DFT results

Calculations on TaNbC2 (P-3m1) with AM05 yield a D(E) averaged from about 0.4 eV below to about 0.4 eV above E_F of 0.327 states/eV per atom.
Calculations on orthorhombic CdZnSeS (Pmm2, #25) with DFT (PBE) yield a lowest q = 0 optical phonon frequency ν_opt (minus sign if imaginary) of 60.22 cm-1.
Calculations on a sheet of InGaTe2 (indium gallium telluride) with HSE06@PBE yield a calculated band gap of 1.86 eV.
When Zn (hcp, P63/mmc) is measured, the density is 7.14 g/cm³ (293 K). Calculations on orthorhombic Zn (Fmmm, #69) with DFT (PBEsol) yield a theoretical density of 7.441 g/cc, an average nearest-neighbour interatomic distance of 2.576 angstrom, a cell length a of 2.576 angstrom, a b lattice parameter of 4.518 angstrom, a unit cell dimension c of 5.014 angstrom and an average distance from the Zn site to its 8 nearest neighbors of 2.649 angstrom.
In experiments on SnSe2 (P-3m1) at ambient pressure, the volume is 25.64 Å³/atom (diffraction). With PBE+D3(BJ), we obtain for 1T-SnSe2 (at 4 GPa) a volume per atom of 23.3 Å³ per atom.
Calculations on In2GaP3 (P3m1) with GLLB-SC yield a harmonic mean of the directional hole effective masses of 0.203 m_e.
With DFT (PBEsol), we obtain for orthorhombic ScTaB2 (scandium tantalum boride) (Pmn2_1, #31) (biaxial ε_∥ = +1.5%, (010) plane) a cell length a of 3.182 angstrom, a b lattice parameter of 6.381 angstrom, a unit cell dimension c of 4.774 angstrom, a theoretical density of 8.480 g/cc, an average nearest-neighbour interatomic distance of 2.154 angstrom and a minimum first-shell coordination distance d_min of Ta of 2.380 angstrom.
In experiments on unstrained CuPd (Pm-3m), the band gap is 0 eV (metallic, no gap). Calculations on B2 CuPd (Pm-3m) (-1% biaxial strain in the (001) plane) with DFT (PBEsol) yield a calculated band gap of 0.00 eV.
With PBEsol+D3(BJ), we obtain for monoclinic Ga2NAs (Pm, #6) a D(E) averaged from about 0.4 eV below to about 0.4 eV above E_F of 0.094 states/eV per atom.
With DFT (r2SCAN), we obtain for monoclinic IrPt2PdSi4 (iridium platinum palladium silicide) (Pm, #6) a minimum first-shell coordination distance d_min of Pd of 2.413 angstrom and a d_max from Pd to its first coordination shell of 2.936 angstrom.
When SiC (3C, F-43m) is measured, the smallest direct gap is 6.0 eV (298 K). With mBJ, we obtain for 21R-SiC a calculated E_g (direct) of 3.946 eV.
When ZrO2 (phase not stated) is measured, the formation enthalpy is -1100.6 kJ/mol, or -3.8023 eV/atom (298 K). Calculations on anatase-type ZrO2 with RPBE (remark: doubtful: it includes the strain energy of another functional's geometry) yield a formation energy of -3.23 eV per atom.
With DFT (PBE), we obtain for tetragonal Pb2TiSnO6 (lead titanium tin oxide) (I4mm, #107) (at 6 GPa) a volume per atom of 12.9 Å³ per atom.
Calculations on orthorhombic ScInN2 (scandium indium nitride) (Pmmm, #47) with DFT (r2SCAN) (remark: doubtful) yield an electron band mass of 0.38 m_e.
With DFT (PBEsol), we obtain for tetragonal ZrTiN2 (zirconium titanium nitride) (P4/mmm, #123) a D(E) averaged from about 0.2 eV below to about 0.2 eV above E_F of 0.421 states/eV per atom and an average electron speed at the Fermi level of 7.264 10⁵ m/s.
Calculations on rhombohedral Ga2NP (R3m, #160) with DFT (PBEsol) yield a cell length a of 3.510 angstrom, a unit cell dimension c of 17.49 angstrom, a theoretical density of 4.923 g/cc and an average nearest-neighbour interatomic distance of 2.065 angstrom.
Calculations on tetragonal Hf2TiP2O (I4/mmm, #139) with SevenNet-0 (machine-learned potential) (remark: without LO-TO splitting) yield an ω_max(Γ) of 537 cm-1.
Calculations on tetragonal KLaTiO4 (potassium lanthanum titanium oxide) (P4/nmm, #129) (at 7.5 GPa) with DFT (PBEsol) yield a volumetric change of -5.911 %.
Calculations on tetragonal Ca3AsTaO7 (I4mm, #107) with PBE+D3(BJ) yield a calculated band gap of 0.00 eV.
With PBE+D3(BJ), we obtain for monoclinic CuSnO2 (copper tin oxide) (Pm, #6) a volume per atom of 13.2 Å³ per atom.
Calculations on monoclinic PbSi7 (lead silicide) (Pm, #6) with DFT (PBEsol) yield a volume per atom of 21.9 Å³ per atom.
With DFT-LDA, we obtain for orthorhombic HfZrO4 (hafnium zirconium oxide) (Cmmm, #65) a volume per atom of 12.2 Å³ per atom.
With PET-MAD-S 1.6 (machine-learned potential), we obtain for orthorhombic BAl2N3 (Immm, #71) a lowest q = 0 optical phonon frequency ν_opt (minus sign if imaginary) of -768.7 cm-1.
As measured, Al3GaO6 (alloy, R-3c) has a band gap of 7.88 eV (film, XPS energy-loss onset). With DFT (PBE), we obtain for Al3GaO6 (Cm) (+1.5% biaxial strain in the (010) plane) a calculated band gap of 3.47 eV.